DFT results

K2SrV4O12 [P4/nbm] was studied in HSE, where its computed energy gap equals 4.60 eV.

Experiment gives Cu2MgSiS4 (Pmn21) a band gap of 3.2 eV (powder, UV/Vis/NIR diffuse reflectance). Cu2MgSiS4 [Pmn21] was studied in HSE, where its computed energy gap equals 3.07 eV.

Within GW (G0W0 from r2SCAN), InSbS₃ [Pnma, no. 62] is found to have a computed energy gap of 2.28 eV.

Ba3GaI2 [C2/m] was studied in HSE, where its computed energy gap equals 0.00 eV.

Within r2SCAN+rVV10, Y₂ScZrBi₄ [P2/m, no. 10] is found to have a computed energy gap of 0.00 eV.

Tl₂Ca(SeO₃)₂ [C2/m, no. 12] was studied in r2SCAN+rVV10, where its computed energy gap equals 2.68 eV.

Within HSE, Y2MnSnO6 [R3] is found to have a computed energy gap of 3.34 eV.

Within HSE, HfGeS₃ [Pnma, no. 62] is found to have a computed energy gap of 1.69 eV.